Calculations on In2B2Al3As7 in R3m with PET-OMat-S+D3(BJ) (machine-learned potential) yield a volume of 21.7 Å³/atom. With DFT (r2SCAN), we obtain for LiIrPb2O6 in R3 a volume of 12.6 Å³/atom. Calculations on Hf2FeN in P63/mmc with DFT (PBEsol) yield a volume of 13.8 Å³/atom. With DFT (PBEsol), we obtain for BAl6P2As5 in Imm2 (+0.5% isotropic strain within the (001) plane) a volume of 20.9 Å³/atom. With DFT (PBEsol), we obtain for CoMn7B4 in Amm2 (remark: doubtful) a volume of 8.5 Å³/atom. With hybrid DFT (HSE06), we obtain for PbSeS in P4/mbm a volume of 25.4 Å³/atom. Experiment gives C14H10Br4FeS9 (P-1) a volume of 16.32 Å³/atom (296 K, diffraction). Calculations on C14H10Br4FeS9 in P-1 with HSE06+D3(BJ) yield a volume of 15.6 Å³/atom. Calculations on LiYbCd in P-6m2 (uniaxially strained by -1.5% along [11-20]) with DFT (r2SCAN) yield a volume of 24.9 Å³/atom. Calculations on Ta2Se5 in Pmmn (-2% isotropic strain within the (001) plane) with HSE06+D3 yield a volume of 32.4 Å³/atom. With DFT (r2SCAN), we obtain for Ta4Ru5 in I4/mmm a volume of 15.6 Å³/atom. With SCAN+rVV10, we obtain for BaMgPF in P4/nmm a volume of 21.8 Å³/atom. With DFT (r2SCAN), we obtain for BaScAgSe3 in P21/m (+1.6% isotropic strain within the (001) plane) a volume of 26.6 Å³/atom. Calculations on Ca2Au2Cu3 in C2/m with BEEF-vdW yield a volume of 20.2 Å³/atom. In the lab, KNaZnO2 (P21/c) shows a volume of 15.13 Å³/atom (diffraction). Calculations on KNaZnO2 in C2/m with MACE-MPA-0 (machine-learned potential) yield a volume of 15.8 Å³/atom. With DFT (PBEsol), we obtain for Au2InBi2 in P21/m (+1.6% isotropic strain within the (100) plane) a volume of 26.0 Å³/atom. Calculations on HfZrPdS6 in P1 (-2% isotropic strain within the (010) plane) with HSE06+D3 yield a volume of 20.8 Å³/atom.